BEEF-vdW gives L10 TiAl a formation energy per atom of -0.42 eV atom⁻¹. When TiAl (P4/mmm) is measured, the formation enthalpy is -0.377 eV per atom.
HSE06 gives Sc3CuPt (P2/c) (2 + 2 superlattice) a formation energy per atom of -0.66 eV atom⁻¹.
LDA predicts that tetragonal LaNiSiN (P4/nmm) (remark: doubtful: it includes the strain energy of another functional's geometry) has a formation energy per atom of -1.28 eV atom⁻¹.
PBEsol predicts that LiHg2InSe2S2 (C2) (1 + 1 superlattice) has a formation energy per atom of -0.56 eV atom⁻¹.
MACE-MPA-0+D3(BJ) (machine-learned potential) predicts that monoclinic CsGdSeS (P2/m) (superlattice with a 1 + 1 repeat) has a formation energy per atom of -1.88 eV atom⁻¹.
PBEsol predicts that tetragonal Ti₄WRu₃ (P4/mmm) has a formation energy per atom of -0.56 eV atom⁻¹.
WC predicts that orthorhombic SnGeO₄ (Cmmm) (remark: doubtful: it includes the strain energy of another functional's geometry) has a formation energy per atom of -1.70 eV atom⁻¹.
r2SCAN gives Al2NbVO8 (F-43m) (1 + 1 superlattice) a formation energy per atom of -2.82 eV atom⁻¹.